Crystal & Symmetry & Case & Theory & Remark & Result & expt. \\
\hline
Na$_2$CoO$_2$ & Pnma & - & r²SCAN & - & V/N 13.6 Å³ per atom & - \\
NaFe2O3 & P2 & - & r2SCAN+U & - & largest atomic magnetic moment 3.86 μ_B; magnetization 0.00 T; min(E$_{non}$-FM) − E$_{FM}$ -39.3 meV per magnetic atom & - \\
SrBe2F6 & I4/mcm & - & PBE & - & D$_{calc}$ 3.17 g/cm3; decomposition energy (negative if stable) 56 meV/atom; E$_{coh}$ 5.22 eV per atom & - \\
Rh$_2$InAl & P4/mmm & - & the RPA on formation and cohesion (on PBEsol's orbitals) & from fcc In & RPA-calculated E$_{form}$ -0.77 eV per atom & - \\
K2ThI6 & P-31m, trigonal & - & r2SCAN+rVV10 & - & ΔH$_f$ -1.52 eV per atom & - \\
Ca$_2$YInS$_4$ & Cmmm & - & HSEsol & - & theoretical bandgap 1.10 eV & - \\
NiAlF$_6$ & R-3 & - & r2SCAN+U & - & largest atomic magnetic moment 2.27 μ_B; magnetization 0.00 T; min(E$_{non}$-FM) − E$_{FM}$ -2.6 meV per magnetic atom & - \\
IrTe$_2$Cl & P2$_1$/m & - & r2SCAN+rVV10 & - & magnetization M 0.00 μB/atom & - \\
LuMnC & P4$_2$/mmc & - & PBE & - & D$_{calc}$ 8.91 g/cm3; decomposition energy (negative if stable) 125 meV/atom; E$_{coh}$ 5.52 eV per atom; electronic density of states at the Fermi level N(E$_F$) 0.52 per eV per atom & - \\
VMn2Co3As3 & Imm2 & - & r²SCAN & - & largest atomic magnetic moment 3.61 μ_B; magnetization 0.65 T; magnitude of the spin polarisation P at the Fermi energy 100 %; min(E$_{non}$-FM) − E$_{FM}$ 68 meV per magnetic atom & - \\
BaTiSe$_2$S & Cmc2$_1$ & - & r2SCAN+rVV10 & - & theoretical bandgap 0.00 eV & - \\
Y$_2$Ni$_2$BeGe$_2$ & I4/mmm & - & r2SCAN+rVV10 & - & largest atomic magnetic moment 0.12 μ_B; magnetization 0.08 T; magnitude of the spin polarisation P at the Fermi energy 15 %; min(E$_{non}$-FM) − E$_{FM}$ 33 meV per magnetic atom & - \\
Li$_5$V$_3$Te$_7$O$_{30}$ & P1 & - & r²SCAN & - & ΔH$_f$ -1.56 eV per atom & - \\
GdCo$_4$ZnSi$_3$ & P4/mmm & - & r²SCAN & - & D$_{calc}$ 7.76 g/cm3; decomposition energy (negative if stable) 23 meV/atom; E$_{coh}$ 4.77 eV per atom; electronic density of states at the Fermi level N(E$_F$) 0.29 per eV per atom & - \\
BaHfN$_2$ & P4/nmm & - & PBE & - & magnetization M 0.00 μB/atom & - \\
U2H2Te & I4/mmm & - & PBE & - & V/N 15.7 Å³ per atom & - \\
NiMnO$_3$ & P2$_1$2$_1$2$_1$ & transition: Néel & PBE force theorem & - & force-theorem Weiss temperature -543 K & - \\
Pb$_2$La$_2$O$_7$ & Imma & - & DD-r2SCANH with spin-orbit coupling & - & theoretical bandgap 2.05 eV & - \\
K$_2$NiO$_2$ & I4/mmm & - & r²SCAN & - & V/N 19.6 Å³ per atom & volume = 20.06 Å³/atom (diffraction) \\
Lu$_2$HgF$_8$ & Cmcm & - & HSE06 & - & theoretical bandgap 4.12 eV & - \\
beta-BaHf(PO$_4$)$_2$ & - & - & r²SCAN & - & V/N 15.0 Å³ per atom & - \\
LiMgF$_3$ & R3c & - & HSE06 & - & theoretical bandgap 10.02 eV & - \\
CsB$_2$F$_7$ & P2$_1$2$_1$2 & - & PBE & - & D$_{calc}$ 2.59 g/cm3; decomposition energy (negative if stable) 3 meV/atom; E$_{coh}$ 5.08 eV per atom & - \\
LuAsS & Pnma & - & HSE06 & - & theoretical bandgap 0.00 eV & - \\